PBEsol predicts that the (112̄0) facet of GaInAsBi (space group #156) (4.3 Å thick layer) has a computed smallest direct gap of 1.459 eV.

LDA predicts that the (112̄0) facet of In₂Ga₂AlAs₅ (space group #160) (8.3 Å thick layer) has a computed smallest direct gap of 1.100 eV.

HSE06 predicts that the (100) facet of PbSbO₂Cl (space group #63) (11.4 Å thick layer) has a computed smallest direct gap of 2.749 eV.

LDA gives the (111) facet of Si (15.8 Å thick hydrogen-passivated film) a computed smallest direct gap of 1.496 eV. Experimentally, bulk Si (Fd-3m) has a smallest direct gap of 3.4 eV (298 K, at Γ).

HSE06+D3(BJ) gives a nanosheet of InGaS₂ (space group #186) (3-layer slab) a computed smallest direct gap of 2.055 eV.

PBE0@PBE gives the (112̄0) facet of NaSbTe₂ (space group #166) (6.5 Å thick layer) a computed smallest direct gap of 1.096 eV. In experiments on bulk NaSbTe2 (alloy, Fm-3m), the band gap is 0.47 eV.

HSE06@PBE gives a nanosheet of BiSb₃Se₂Te₄ (space group #6) (2-layer slab) a computed smallest direct gap of 0.698 eV.

PBE gives wurtzite InAs (space group #186) (remark: doubtful: the gap is so narrow that the bands may be crossed or inverted) a computed smallest direct gap of 0.037 eV. In experiments on InAs (wurtzite, P63mc), the band gap is 0.48 eV (nanostructure, 10 K, polarized photocurrent spectroscopy).

HSE06@PBE gives Sb₄S₃Te₃ (space group #8) a computed smallest direct gap of 0.549 eV.

HSE06@PBE predicts that Ga3AlN2P2 (space group Cm) has a computed smallest direct gap of 1.309 eV.

PBE0@PBE predicts that the (112̄0) facet of Al₃PAs₂ (space group #156) (8.0 Å thick layer) has a computed smallest direct gap of 2.786 eV.

r²SCAN+SOC gives a nanosheet of 1T-PtSe₂ (2-layer slab) a computed smallest direct gap of 0.957 eV.